DFT results

CsInW2O8 (space group P-3m1) by DD-r2SCANH with spin-orbit coupling => calculated band gap E$_{g}$ 8.52 eV
Cl$_{4}$GaI$_{5}$Sn$_{3}$ (space group P$\bar{3}$) by HSE06+D3 => total magnetic moment per atom 0.00 μB per atom
OsP$_{4}$Si$_{2}$ (space group Pc) by r2SCAN, harmonic => r2SCAN-calculated lowest optical vibrational frequency at Γ (minus sign for imaginary modes) 112 cm^-1, highest Γ-point phonon frequency without LO-TO splitting (r2SCAN) 557 cm^-1, lowest cell-doubling phonon frequency (r2SCAN, negative if imaginary) 81 cm^-1, softest unstable phonon frequency calculated with the r2SCAN functional (negative, or 0 if there is none) 0 cm^-1, r²SCAN maximum phonon frequency ω$_{max}$ 562 cm^-1, r2SCAN phonon frequency averaged over all modes 331 cm^-1
AlCuTh (space group P6$_{3}$/mmc) by DFT-r2SCAN => formation enthalpy -0.29 eV atom⁻¹
Al$_{17}$LiTe$_{32}$Zn$_{6}$ (space group P$\bar{4}$) by DFT-HSE06 => calculated band gap including spin-orbit coupling 2.23 eV, mass per unit volume 4.70 g/cc, energy relative to competing phases 4 meV/atom
LaCu3O4 (space group Pm-3n), (110) surface by DFT-r2SCAN => γ$_{surf}$ 0.88 J/m²
Mo$_{16}$O$_{87}$SeV$_{16}$ (space group Cm) by r2SCAN+rVV10 => mass per unit volume 3.81 g/cc, energy relative to competing phases 92 meV/atom, energy of cohesion 5.73 eV atom⁻¹
BiCs$_{2}$Te$_{3}$Tl (space group P2$_{1}$3) by r2SCAN+rVV10 => formation enthalpy -0.77 eV atom⁻¹
Bi$_{2}$MgZr$_{3}$ (space group P$\bar{4}$m2) by r2SCAN+rVV10 => total magnetic moment per atom 0.00 μB per atom
sodium cuprate(III) (space group Pnnm) by a learned potential, on a structure that the potential relaxed and DFT didn't => MLIP-relaxed volume (no DFT relaxation) 11.23 A^3/atom, formation energy from a machine-learning potential on its own relaxed structure without DFT relaxation -1.110 eV atom⁻¹, energy relative to competing phases from a machine-learning potential, on a geometry optimized with the potential but not with DFT 30 meV/atom; vs experiment: NaCuO2 (C2/m): volume = 11.45 Å³/atom (diffraction)
Al$_{8}$CaY$_{3}$ (space group R3m) by DFT-r2SCAN => mass per unit volume 3.55 g/cc, energy relative to competing phases 10 meV/atom, energy of cohesion 4.12 eV atom⁻¹, DOS(E$_{F}$) 0.65 per eV per atom
CsSb$_{3}$Sn$_{2}$Ti$_{3}$ (space group P6/mmm) by r2SCAN+rVV10 => total magnetic moment per atom 0.00 μB per atom
iron thiochromite (space group C2/m) by DFT-HSE06 => calculated min. direct gap 1.93 eV
CsGe$_{2}$P$_{3}$Si (space group C2/m) by r2SCAN+rVV10 => mass per unit volume 3.75 g/cc, energy relative to competing phases 36 meV/atom, energy of cohesion 3.77 eV atom⁻¹
BeLi$_{2}$Pd$_{2}$(001) slab (space group I4/mmm) by DFT-r2SCAN => work function Φ 2.71 eV
IrOsTaZn (space group P4$_{2}$/mmc) by DFT-r2SCAN => mass per unit volume 17.62 g/cc, energy relative to competing phases 6 meV/atom, energy of cohesion 6.62 eV atom⁻¹, DOS(E$_{F}$) 0.18 per eV per atom